Calculated properties

thortveitite-type Sc2Si2O7 was studied in PBEsol, where its ΔH_f equals -3.27 eV per atom. tetragonal niobium nitride (NbN) (I41md, tetragonal) was studied in HSE06, where its calculated lowest direct band-gap energy E_dir equals 1.208 eV. Within PBE, the (001) surface of brezinaite (Cr3S4) (C2/m) (5.4 Å film) is found to have a DOS within ~0.2 eV of E_F of 0.733 states/eV per atom, a spin polarization near E_F of 28.94 % and a largest single-site spin moment (m_max) of 2.188 Bohr magnetons. The (100) surface of FeCoNi (C2/m) (5.9 Å film) was studied in LDA, where its largest single-site spin moment (m_max) equals 1.717 Bohr magnetons. The (110) surface of Pd (Fm-3m) (6.9 Å film) was studied in LDA, where its WF equals 5.06 eV. When the (110) surface of Pd (Fm-3m) is measured, the work function is 5.07 eV ((110) face, from a review of measurements). Within LDA, cubic GaB3P4 (P-43m, cubic) is found to have a ΔH_f of -0.25 eV per atom. Within PBE, tetragonal HfTiCN (P4/mmm, tetragonal) is found to have a V/N of 11.1 A^3/atom. hexagonal intermetallic ThNiIn (P-62m, hexagonal) was studied in MACE-MPA-0 (machine-learned potential), where its ΔH_f equals -0.48 eV per atom. Within r²SCAN, the (001) surface of Fe4B3 (C2/c) (3.7 Å film) (remark: doubtful) is found to have a WF of 4.55 eV. The (001) surface of HfSe2 (P21/c) (9.7 Å film) was studied in PBE, where its ionisation energy equals 5.24 eV. β-Ga2O3 was studied in PBE+D3(BJ), where its calculated lowest direct band-gap energy E_dir equals 2.484 eV. Measurements on it find a smallest direct gap of 4.9 eV (β, ARPES). In substituting for Ti in rutile TiO2 (P42/mnm) (under +1.2% of biaxial strain in the (001) plane, 1 in 8) was studied in LDA (remark: doubtful: it includes the strain energy of another functional's geometry), where its ΔE_sub equals 6.48 eV. The (010) surface of MgZn3O4 (Cm) (6.6 Å film) was studied in HSE06@PBE, where its calculated band gap equals 3.47 eV. Measurements on MgZn3O4 (alloy, P63mc) find a band gap of 3.83 eV (film, optical absorption). the rhombohedral ordered Ga0.5Al1.5O3(11-20) surface (R-3, rhombohedral) (thickness t = 9.7 Å) was studied in PET-OMAD-S (machine-learned potential), where its surface energy per unit area equals 1.68 J m-2. A neutral Ge vacancy (site 2 of 3) in trigonal SnGe3Si8 (P3m1, trigonal) (36 atoms/cell) was studied in HSE06 (remark: doubtful: the moment doesn't fit the electron count, so bands are partly filled on this k-mesh), where its calculated HOMO-LUMO energy gap ΔE_HL equals 0.000 eV, its total spin magnetic moment of the cell equals 0.500 Bohr magnetons and its largest single-site spin moment (m_max) equals 0.066 Bohr magnetons. A P-on-Se substitution in 1T-TaSe2 (5.56% P doping, -3% biaxial strain in the (0001) plane) was studied in PBE+D3(BJ), where its cell parameter a equals 3.337 Å, its length of lattice vector c equals 6.209 Å, its avg. dopant–NN distance (3 neighbors) equals 2.460 Å and its per-atom volume change ΔV/V_0 equals -0.634 %.